{"formula": "FeV2O4", "sg": "Fd-3m", "xc": "optB88-vdW", "volume [Å³ per atom]": 10.5, "observed": "volume = 10.79 Å³/atom (diffraction)"}
{"formula": "B2 ScRh", "sg": "Pm-3m", "xc": "PBE0", "volume [Å³ per atom]": 16.5, "observed": "volume = 16.45 Å³/atom (diffraction)"}
{"formula": "RhGa3", "sg": "P42/mnm", "xc": "rVV10", "volume [Å³ per atom]": 18.5, "observed": "RhGa3 (Cmc21): volume = 15.56 Å³/atom (diffraction)"}
{"formula": "BaMn2Sb2", "sg": "I4/mmm", "xc": "DFT (PBEsol)", "volume [Å³ per atom]": 25.3}
{"formula": "Heusler Pd2HfIn", "xc": "r2SCAN+D4", "volume [Å³ per atom]": 17.4}
{"formula": "Sb5O7I", "sg": "P21/c", "xc": "DFT (PBE)", "volume [Å³ per atom]": 21.3, "observed": "volume = 19.20 Å³/atom (diffraction)"}
{"formula": "perovskite potassium copper fluoride", "sg": "I4/mcm", "xc": "vdW-DF-cx", "volume [Å³ per atom]": 13.0, "observed": "volume = 13.48 Å³/atom (diffraction)"}
{"formula": "brownmillerite-type dicalcium ferrite", "xc": "DFT (PBEsol)", "volume [Å³ per atom]": 12.0, "observed": "volume = 12.38 Å³/atom (diffraction)"}